Computed values

Task: estimate the PBEsol result for wurtzite InP (P63mc).
Answer: calculated bandgap 0.41 eV
When InP (P63mc) is measured, the band gap is 1.42 eV (nanostructure, 300 K, photoluminescence).

Task: estimate the GFN1-xTB (tight binding) result for TiO2-II (ε = +2% along [010], all other strain components zero).
Answer: calculated bandgap 2.06 eV
Experiment gives TiO2 (Pbcn) a band gap of 3.18 eV (powder, nanostructure, valence-loss EELS and UV-VIS diffuse reflectance).

Task: estimate the SCAN result for tetragonal Cu2Cd2N (P4/mmm, tetragonal).
Answer: calculated bandgap 0.00 eV

Task: estimate the HSE06@PBE result for trigonal InGa2BN4 (P3m1, trigonal).
Answer: calculated bandgap 2.03 eV

Q: What does PBE0@PBE give for an atomically thin sheet of BiSbTe3 (under an in-plane biaxial strain of -1%) (remark: doubtful: the step to a band edge, which was taken from another method's bands, may not hold here)?
A: The calculated bandgap is 1.78 eV.

Q: What does PBEsol give for trigonal AuCuSn2 (P-3m1, trigonal) (ε = -3.6% along [0001], all other strain components zero)?
A: The calculated bandgap is 0.00 eV.

Q: What does PBE give for hexagonal ScIn2P2As (P-6m2, hexagonal) (under 3 GPa)?
A: The calculated bandgap is 0.00 eV.

Task: estimate the HSE06@PBE result for orthorhombic TlI.
Answer: calculated bandgap 2.66 eV
In experiments on TlI (Cmcm), the band gap is 2.8 eV.